First-principles data

We ran DFT-PBE on ClLuO4Y2 (No. 123) (under 6 GPa pressure) and found that its volume is 15.3 Å³ per atom. We ran GFN1-xTB (tight binding) on GeSi9 (I-4m2) (-0.8% uniaxial strain along [100]) (remark: doubtful) and found that its me* is 0.35 m₀. We ran DFT (LDA) on an ultrathin sheet of AsO8PSb2 and found that its computed electronic band gap is 3.70 eV. When MgCu4Sn (F-43m) (-2% uniaxial strain along [110]) is calculated with PET-OMat-S (machine-learned potential), the volume is 14.6 Å³ per atom. We ran PET-OMAD-S+D3(BJ) (machine-learned potential) on CaMg2Sb2 (P-3m1) (-0.5% uniaxial strain along [11-20]) and found that its E(ε) − E(0) is 0.159 meV/atom and its uniaxial normal stress (compression negative) is -0.375 GPa. We ran DFT-r2SCAN on an ultrathin sheet of germanium monophosphide (strained -0.5% along both in-plane axes) and found that its me* is 0.27 m₀. We ran DFT (LDA) on HgSeSnTe (No. 160) and found that its volume is 30.0 Å³ per atom. As measured, unstrained Mn3NSn (Pm-3m) has an ordered moment of 2.5 μB (powder, for Mn, 250 K, neutron diffraction). When Mn3NSn (No. 166) (ε_biax = +2.4% in the (0001) plane) is calculated with DFT-r2SCAN, the N(E) within ~0.4 eV of EF is 0.426 states/eV per atom and the maximum site-projected spin moment is 3.030 Bohr magnetons. We ran DFT-PBEsol on Mg4SeTe3 (No. 6) and found that its lowest optical phonon frequency at Γ (imaginary shown as negative) is 37.36 cm^-1, its average ε∞ is 5.463 and its isotropically averaged refractive index n(λ → ∞) is 2.337. We ran DFT-PBEsol on N8Si5Zr (No. 166) and found that its me* is 0.47 m₀. Experimentally, LaOF (R-3m) has a volume of 15.96 Å³/atom (diffraction). We ran DFT-PBEsol on LaOF (P4/nmm) and found that its volume is 13.8 Å³ per atom. We ran MACE-MPA-0 (machine-learned potential) on CoFePt2 (No. 47) and found that its lowest optical phonon frequency at Γ (imaginary shown as negative) is 84.76 cm^-1. When HfO2 (phase not stated) is measured, the band gap is 5.8 eV (approximate). When rutile HfO2 (P42/mnm) is calculated with LAK, the computed electronic band gap is 4.64 eV. When Hf2GeO6 (Immm) is calculated with DFT-r2SCAN, the me* is 0.57 m₀. When boron nitride (No. 42) (uniaxially strained by -3% along [010]) is calculated with DFT (LDA), the E(ε) − E(0) is 1.245 meV/atom, the uniaxial normal stress (compression negative) is -1.131 GPa and the hole conductivity effective mass (directional harmonic mean) is 0.889 m₀. We ran DFT-PBE on HfZr3O8 (C2/c) and found that its energy relative to the Amm2 ordering is -0.075 meV/atom. When Al4CoNi3 (No. 123) is calculated with SevenNet-0 (machine-learned potential), the volume is 11.9 Å³ per atom. When MoReTe4 (No. 187) is calculated with PBE+D3(BJ), the volume is 24.2 Å³ per atom. We ran PET-OMAD-S (machine-learned potential) on Cl4INa5 (No. 123) and found that its stiffness matrix element C11 is 30.38 GPa, its stiffness matrix element C12 is 19.60 GPa, its stiffness matrix element C13 is 3.85 GPa, its stiffness matrix element C33 is 67.90 GPa and its stiffness matrix element C44 is -6.37 GPa. We ran DFT-PBEsol on double perovskite Ba2NbO6Sc and found that its computed electronic band gap is 2.69 eV. When AsIn2P (No. 115) is calculated with PET-OMAD-S+D3(BJ) (machine-learned potential), the volume is 26.0 Å³ per atom. When erbium disilicide (No. 191) (ε_biax = -3% in the (0001) plane) is calculated with DFT-PBEsol, the computed electronic band gap is 0.00 eV. We ran DFT-PBE on NbO8TiW2 (No. 47) (at the lattice parameters of TiV2NbO8) and found that its magnetic moment per atom is 0.00 μB per atom. When C3Si2Ti (No. 156) (ε_biax = -0.75% in the (0001) plane) is calculated with DFT-HSE06, the computed electronic band gap is 1.84 eV. When β-Li3N (P63/mmc) is calculated with DFT-PBEsol (remark: without LO-TO splitting), the highest-frequency Γ mode without LO–TO splitting is 617 cm^-1. When O6Si2Zr (No. 21) (ε_biax = -4.5% in the (100) plane) is calculated with PET-OMAD-S (machine-learned potential), the volume is 16.3 Å³ per atom. Experiment gives NbO2 (P42/mnm) a formation enthalpy of -797 kJ/mol (rutile type). When rutile niobium(IV) oxide is calculated with DFT-PBE (remark: doubtful: it includes the strain energy of another functional's geometry), the formation energy per atom is -2.54 eV/atom. We ran DFT-PBE on CaHfIrO6Sr (No. 82) (remark: doubtful: it includes the strain energy of another functional's geometry) and found that its formation energy per atom is -2.56 eV/atom. When ZnHgTe2 (R3m) (+2% biaxial strain in the (0001) plane) is calculated with Stillinger-Weber (force field), the volume is 31.5 Å³ per atom. When C2Si9Sn (No. 143) is calculated with PET-OMAD-S (machine-learned potential), the volume is 17.0 Å³ per atom. We ran DFT-HSE06 on Mn2O6TiZr (No. 146) (ε_biax = +3.6% in the (0001) plane) (remark: not the ground state) and found that its maximum site-projected spin moment is 4.574 Bohr magnetons. We ran DFT-PBEsol on HfO8Ti3 (No. 8) (ε_biax = +3.6% in the (001) plane) and found that its hole conductivity effective mass (directional harmonic mean) is 1.410 m₀ and its ⟨σ∥⟩ (tension positive) is 8.764 GPa.